Computed values

SevenNet-l3i5 (machine-learned potential) run on Ru3Cu2 [R-3m] (remark: without LO-TO splitting) finished: highest zone-center phonon frequency = 236 cm⁻¹
SevenNet-l3i5 (machine-learned potential) run on trigonal Rh7Au2 [P-31m, No. 162] (remark: without LO-TO splitting) finished: highest zone-center phonon frequency = 200 cm⁻¹
PET-OMat-S (machine-learned potential) run on rhombohedral Ge3Si4C3 [R3m, No. 160] (remark: without LO-TO splitting) finished: highest zone-center phonon frequency = 842 cm⁻¹
LDA run on cinnabar-type HgSe [P3221], at 2 GPa (remark: without LO-TO splitting) finished: highest zone-center phonon frequency = 210 cm⁻¹ [experimental value: HgSe (F-43m) at ambient pressure: highest zone-centre phonon 133 cm⁻¹ (90 K, Raman scattering)]
PBEsol run on tetragonal MgCu5Sn [P4/mmm, No. 123] (remark: without LO-TO splitting) finished: highest zone-center phonon frequency = 337 cm⁻¹
HSE12 run on tetragonal PtIn3 [I4/mmm, No. 139] (remark: without LO-TO splitting) finished: highest zone-center phonon frequency = 151 cm⁻¹
vdW-DF2 run on hexagonal close-packed lutecium, under uniaxial strain of -1.5% in the [11-20] direction (remark: without LO-TO splitting) finished: highest zone-center phonon frequency = 115 cm⁻¹
MACE-MPA-0 (machine-learned potential) run on tetragonal Hf2TaWCr8 [P-4m2, No. 115] (remark: without LO-TO splitting) finished: highest zone-center phonon frequency = 291 cm⁻¹
MACE-MPA-0 (machine-learned potential) run on cubic Ti3ZrO [Pm-3m, No. 221] (remark: without LO-TO splitting) finished: highest zone-center phonon frequency = 381 cm⁻¹
PET-MAD-S 1.6 (machine-learned potential) run on orthorhombic Cs4TlSb3 [Pmm2, No. 25] (remark: without LO-TO splitting) finished: highest zone-center phonon frequency = 159 cm⁻¹
PET-OMat-S (machine-learned potential) run on tetragonal In2Au2Sn3 [I4/mmm, No. 139] (remark: without LO-TO splitting) finished: highest zone-center phonon frequency = 99 cm⁻¹
PET-OMAD-S+D3(BJ) (machine-learned potential) run on orthorhombic C7H13Cl2N [P212121, No. 19], under an applied pressure of 2 GPa (remark: without LO-TO splitting) finished: highest zone-center phonon frequency = 3055 cm⁻¹
rVV10 run on C3H5AuClN [P21/m], at 2 GPa (remark: without LO-TO splitting) finished: highest zone-center phonon frequency = 3068 cm⁻¹
PBEsol run on cubic WZn6 [Fm-3m, No. 225] (remark: without LO-TO splitting) finished: highest zone-center phonon frequency = 237 cm⁻¹
PET-OMat-S (machine-learned potential) run on Sc2MnRuCo4C2 [I4/mmm] (remark: without LO-TO splitting) finished: highest zone-center phonon frequency = 691 cm⁻¹
vdW-DF2 run on In4AlP3Bi2 [I-4m2] (remark: without LO-TO splitting) finished: highest zone-center phonon frequency = 273 cm⁻¹